ferroelectric orthorhombic HfO2 | optB88-vdW | volume: 11.3 Å³ per atom [expt.: HfO2 (P21/c): volume 11.53 Å³/atom (diffraction)]